Computed values

Rh [Fm-3m], (100) surface
functional: r2SCAN meta-GGA
work function: 5.10 eV
experiment: work function = 5.3 eV (single crystal, (100) face, recommended value from a review of measurements)

Sr4Se3 [R-3m]
functional: r²SCAN+rVV10
calculated band gap: 0.00 eV

Mg₂Ni₃Sn₂ [R3m]
functional: DFT (PBEsol)
shear modulus: 46 GPa
Young's modulus: 121 GPa

PbO [Cmcm]
functional: r²SCAN+rVV10
net moment: 0.00 μB per atom

Zn₂GeS₄ [I4̄]
functional: r2SCAN meta-GGA
remark: without LO-TO splitting
top optical phonon: 391 cm⁻¹

antiperovskite Mn₃SnN [Pm3̄m]
functional: r2SCAN meta-GGA
remark: the magnetic order is undecided
largest atomic moment: 3.17 μB
magnetisation: 0.00 T
size of the spin polarisation at Fermi level: 0.00 %
lead of parallel spins over the best other order: -195 meV per magnetic atom
experiment: ordered moment = 2.5 μB (powder, for Mn, 250 K, neutron diffraction), saturation moment per atom = 0.396 μB (perovskite, ferromagnetic, per Mn atom)

K2PaF7 [C2/c]
functional: r2SCAN meta-GGA
net moment: 0.00 μB per atom

Cs₂Hf₂O₅ [C2/m]
functional: r²SCAN0
static permittivity: 11.7